First-principles data

α-GeSe (space group Pnma) by rVV10 → hole mass (harmonic mean over directions) 0.423 m_e
SnTiSe4 (space group Imma), (110) surface, 10.6 Å film by PBE → surface energy 0.17 J/m²
ordered Ta0.5Nb0.5Se4 (space group P422) by LDA → density of states within about 0.4 eV of the Fermi level 0.272 states/eV per atom
SnO2 (space group P3_221), (0001) surface, 8.5 Å film by PBE → electron affinity 5.73 eV [measured: SnO2 (P42/mnm): electron affinity 4.9 eV]
TiSnS4 (space group Imma), (110) surface, 5.0 Å film by PBE (remark: doubtful: it includes the strain energy of another functional's geometry) → surface energy 0.23 J/m²
Ga2InTl3C3 (space group P-62m), (10-10) surface, 21.4 Å film by PBEsol → surface energy 1.05 J/m²
Ti (space group P6/mmm), (0001) surface, 6.5 Å film by PBE → density of states within about 0.2 eV of the Fermi level 1.297 states/eV per atom
Ir2P (space group Fm-3m), (111) surface, 16.1 Å film by PBE → mean distance to the nearest neighbour 2.403 Å, distance between the film's outermost nuclei 14.32 Å, shortest distance between two atoms 2.389 Å
AlTaO4 (space group P2/c) by PBEsol → volume 10.1 Å³ per atom [measured: AlTaO4 (C2/m): volume 11.73 Å³/atom (diffraction)]
MgS (space group P6_3mc), (10-10) surface, 10.4 Å film by r2SCAN (remark: doubtful: it includes the strain energy of another functional's geometry) → surface energy 0.76 J/m²
rock-salt AlAs (space group Fm-3m) by PBEsol → lattice constant a 5.248 Å, density 4.683 g/cm³, mean distance to the nearest neighbour 2.624 Å, mean distance from Al to its 6 nearest neighbours 2.624 Å [measured: AlAs (phase not stated): density 3760 kg/m³ (4 K)]
CdSb (space group Pbca), (010) surface, 8.3 Å film by TPSS → ionization potential 4.46 eV
Ag2Na3Cl5 (space group Immm), (010) surface, 5.5 Å film by PBE0+D3(BJ) → electron affinity 2.08 eV
TiNbRu2 (space group Fm-3m) by PET-OMAD-S (machine-learned potential) → volume 14.8 Å³ per atom
molybdenite (MoS2) (space group P6_3/mmc), Fe atom occupying a Mo lattice site, 1 in 8 by PBE+D3(BJ) → largest spin moment on one atom 1.754 μB
CoFeB (space group Ima2), (010) surface, 5.0 Å film by PBEsol → mean distance to the nearest neighbour 1.992 Å, distance between the film's outermost nuclei 4.047 Å, shortest distance between two atoms 1.880 Å
TiP-type ZrAs, (11-20) surface, 3.8 Å film by LDA → density of states within about 0.2 eV of the Fermi level 0.552 states/eV per atom
monoclinic GeAs (space group C2/m), free-standing 2D crystal, 2 layers by HSE06@PBE → computed band gap 1.49 eV [measured: bulk GeAs (monoclinic layered, C2/m): band gap 0.8 eV (single crystal, 77 K, scanning tunnelling spectroscopy)]
ordered Mg0.25Cd0.5Zn0.25Te0.25Se0.75 (space group P1) by PBEsol → density 5.123 g/cm³, mean distance to the nearest neighbour 2.533 Å, lattice constant a 6.041 Å, lattice constant b 6.045 Å, lattice constant c 7.370 Å, mean distance from Te to its 4 nearest neighbours 2.731 Å
ordered In0.5Ga0.5Se0.5Te0.5 (space group Cm) by PBE+D3(BJ) → bulk modulus 24 GPa
Cu3Ni2 (space group C2/m), (001) surface, 12.1 Å film by PBE → mean distance to the nearest neighbour 2.471 Å, distance between the film's outermost nuclei 10.97 Å, shortest distance between two atoms 2.413 Å
IrWO4 (space group Cmmm) by PBE → lowest optical phonon at the zone centre (negative if imaginary) 109.9 cm⁻¹
beta-Ga2O3 (space group C2/m), N atom occupying an O lattice site (site 3 of 3), 1 in 18 by PBE → net spin moment of the cell 1 μB, largest spin moment on one atom 0.748 μB
WZrN2 (space group P-6m2), (11-20) surface, 7.3 Å film by r2SCAN+rVV10 → computed band gap 0.00 eV